When a sheet of SnSSe is calculated with rev-vdW-DF2, the electron affinity is 5.6 eV. When orthorhombic InSbSe4 (No. 65) is calculated with PBE, the density of states within about 0.2 eV of the Fermi level is 0.819 states/eV per atom. When ZrWC2 (P-6m2) (+2% biaxial strain in the (0001) plane) is calculated with PBEsol, the volume is 12 Å³/atom. We ran PBE+D3 on rhombohedral ordered AlP0.2Sb0.8 (No. 160) (remark: doubtful: the gap is so narrow that the bands may be inverted) and found that its hole mass (harmonic mean over directions) is 0.191 m_e. We ran PBEsol on MgZrAgTl (F-43m) and found that its lowest optical phonon at the zone centre (negative if imaginary) is 96.49 cm⁻¹. When orthorhombic MgZn2O3 (No. 36) is calculated with mBJ (remark: doubtful), the hole mass (harmonic mean over directions) is 1.387 m_e. When anti-Ruddlesden-Popper Ca4Sb2O (No. 139) (biaxially strained by +0.8% in the (001) plane) is calculated with PBEsol, the volume is 25 Å³/atom. In the lab, unstrained Ca4Sb2O (I4/mmm) shows a volume of 25.53 Å³/atom (diffraction). When orthorhombic SnGeHf2O8 (No. 35) (external pressure of 4 GPa) is calculated with r²SCAN, the mean electron effective mass is 0.44 m_e. We ran PBEsol on ScAlN2 (P4/mmm) and found that its density is 4.182 g/cm³, its mean distance to the nearest neighbour is 2.145 Å, its lattice constant a is 3.034 Å, its lattice constant c is 4.311 Å and its mean distance from the Al site to its 6 nearest neighbours is 2.149 Å. When trigonal Ti3Mo3Al2C4 (No. 164) is calculated with PBE, the density of states within about 0.4 eV of the Fermi level is 0.385 states/eV per atom. When monoclinic Hf4ZrW3C8 (No. 8) (biaxially strained by +2.4% in the (001) plane) is calculated with r²SCAN, the density of states within about 0.4 eV of the Fermi level is 0.257 states/eV per atom. When monoclinic SnGeSiO6 (No. 3) is calculated with WC (remark: doubtful), the hole mass (harmonic mean over directions) is 2.754 m_e. We ran PBEsol on B20 MnSi (No. 198) (biaxially strained by +1% in the (001) plane) and found that its density of states within about 0.2 eV of the Fermi level is 0.667 states/eV per atom, its spin polarisation near the Fermi level is -42.13 %, its largest spin moment on one atom is 0.947 μB, its energy relative to the unstrained cell is 3.081 meV/atom and its mean in-plane stress, positive in tension is 4.513 GPa. In experiments on unstrained MnSi (cubic B20, P213), the ordered moment is 0.4 μB (for Mn, helimagnetic ordered state). When Li8SrCdB4O12 (P2/m) is calculated with PBE+D3(BJ), the calculated band gap is 3.6 eV. When tetragonal YAl4N5 (No. 139) is calculated with PBEsol, the elastic Debye temperature is 902.7 K. When orthorhombic AuCuSn2 (No. 58) (ε_[010] = +2%, uniaxial) is calculated with SCAN, the density of states within about 0.2 eV of the Fermi level is 0.312 states/eV per atom. When orthorhombic AgCdVO4 (No. 62) (ε_[001] = -2.4%, uniaxial) is calculated with LAK, the hole mass (harmonic mean over directions) is 2.052 m_e. We ran PBE on cubic RbTaO3 (No. 221) and found that its lowest optical phonon at the zone centre (negative if imaginary) is -145.8 cm⁻¹, its mean electronic relative permittivity is 5.754, its long-wavelength refractive index (mean over directions) is 2.399 and its birefringence (extraordinary less ordinary index) is 0.000. We ran TPSS on CuAu-ordered In0.5Ga0.5P (No. 115) and found that its calculated smallest direct gap is 0.949 eV. Experimentally, In0.5Ga0.5P (alloy, F-43m) has a band gap of 1.9 eV (295 K). When tetragonal ordered Sn0.5Ge0.25Si0.25 (No. 115) (ε_[110] = +1%, uniaxial) is calculated with PET-OMAD-S (machine-learned potential), the energy relative to the unstrained cell is 0.451 meV/atom and the uniaxial stress, positive in tension is 0.532 GPa. We ran LDA on TaNbC2 (P-6m2) and found that its formation energy is -0.2 eV/atom. When orthorhombic Pb2BiTaO6 (No. 38) (biaxially strained by -0.75% in the (001) plane) is calculated with PBEsol (remark: doubtful), the hole mass (harmonic mean over directions) is 0.599 m_e. We ran PET-OMat-S (machine-learned potential) on rhombohedral Sc2CrFeO6 (No. 146) (remark: without LO-TO splitting) and found that its highest zone-center phonon frequency is 623 cm-1. We ran PBEsol on rhombohedral CaLu2CrO6 (No. 148) (cell parameters taken from CaLa2CrO6) and found that its calculated band gap is 0.0 eV.